Computed values

- rutile SnO2 (P4_2/mnm, tetragonal), uniaxial strain ∥ [001]: +0.5%: PET-MAD-S 1.6 (machine-learned potential) (remark: without LO-TO splitting) ω_max(Γ) 759 1/cm; vs experimental value: unstrained SnO2 (rutile, P42/mnm): highest zone-centre phonon 782 cm⁻¹ (single crystal, B2g)
- rock-salt NaCl (Fm-3m, cubic): DFT-PBEsol (remark: without LO-TO splitting) ω_max(Γ) 171 1/cm; vs experimental value: NaCl (Fm-3m): highest zone-centre phonon 164 cm⁻¹ (film, far-infrared transmission)
- SnTiY (P4/nmm, tetragonal): DFT-PBEsol (remark: without LO-TO splitting) ω_max(Γ) 229 1/cm
- CsCl-type CsBr (Pm-3m, cubic): PET-OMAD-S (machine-learned potential) (remark: without LO-TO splitting) ω_max(Γ) 67 1/cm; vs experimental value: highest zone-centre phonon 76.39 cm⁻¹ (measured phonon dispersion)
- hexagonal close-packed Re, (10-10) plane strained biaxially by -1.5%: EAM (force field) (remark: without LO-TO splitting) ω_max(Γ) 257 1/cm
- Bi2Pb2Ca (P-3m1, trigonal): DFT (LDA) (remark: without LO-TO splitting) ω_max(Γ) 123 1/cm
- GaAgPtRu (F-43m, cubic), lattice parameters set to RuPtAgAl values: DFT-r2SCAN (remark: without LO-TO splitting) ω_max(Γ) 214 1/cm
- MoWCSi (P3m1, trigonal): PET-MAD-S 1.6 (machine-learned potential) (remark: without LO-TO splitting) ω_max(Γ) 641 1/cm
- ZnHgSSe (P3m1, trigonal): DFT-PBEsol (remark: without LO-TO splitting) ω_max(Γ) 273 1/cm
- cubic LuH2: DFT-r2SCAN (remark: without LO-TO splitting) ω_max(Γ) 1223 1/cm; vs experimental value: highest zone-centre phonon 1200 cm⁻¹ (powder, Raman spectroscopy)
- wurtzite ZnTe (P6_3mc, hexagonal), uniaxial strain ∥ [0001]: +0.8%: DFT-PBEsol (remark: without LO-TO splitting) ω_max(Γ) 184 1/cm; vs experimental value: unstrained ZnTe (zinc blende, F-43m): highest zone-centre phonon 177 cm⁻¹ (single crystal, 300 K, off-resonance Raman)
- RuIr (P4/mmm), on the lattice of NbIr: DFT-PBEsol (remark: without LO-TO splitting) ω_max(Γ) 103 1/cm
- Li2CAs2 (I4/mmm, tetragonal): DFT-PBEsol (remark: without LO-TO splitting) ω_max(Γ) 1041 1/cm
- AlB2-type TiB2 (P6/mmm): PET-OMAD-S (machine-learned potential) (remark: without LO-TO splitting) ω_max(Γ) 887 1/cm
- hexagonal TaB2, shear strain of +1.8% between the [1-100] and [0001] directions: DFT-PBEsol (remark: without LO-TO splitting) ω_max(Γ) 813 1/cm
- delta-TiH2 (Fm-3m, cubic), at 3 GPa: DFT-PBEsol (remark: without LO-TO splitting) ω_max(Γ) 1338 1/cm
- Cu3Au-type Cu3Pt, uniaxial ε_[001] = +2.4%, ε⊥ = 0: DFT-r2SCAN (remark: without LO-TO splitting) ω_max(Γ) 221 1/cm
- CaMg2As2 (P-3m1), -0.75% biaxial strain in the (0001) plane: DFT-PBEsol (remark: without LO-TO splitting) ω_max(Γ) 285 1/cm
- Ca2As (I4/mmm, tetragonal): PET-OMAD-S (machine-learned potential) (remark: without LO-TO splitting) ω_max(Γ) 239 1/cm
- NbTaV2C4 (P4/mmm, tetragonal): DFT-r2SCAN (remark: without LO-TO splitting) ω_max(Γ) 750 1/cm
- wurtzite AlN, uniaxial strain ∥ [11-20]: +3%: DFT-PBEsol (remark: without LO-TO splitting) ω_max(Γ) 708 1/cm; vs experimental value: AlN (F-43m): highest zone-centre phonon 646 cm⁻¹ (film, infrared spectroscopic ellipsometry)
- HfN (P63/mmc): PET-OMat-S (machine-learned potential) (remark: without LO-TO splitting) ω_max(Γ) 631 1/cm
- AlCuTa2 (P4/mmm, tetragonal): PET-OMat-S (machine-learned potential) (remark: without LO-TO splitting) ω_max(Γ) 317 1/cm
- NaCl-type RbBr, at 3 GPa: PET-OMAD-S (machine-learned potential) (remark: without LO-TO splitting) ω_max(Γ) 119 1/cm; vs experimental value: RbBr (Fm-3m): highest zone-centre phonon 88 cm⁻¹ (film, far-infrared transmission)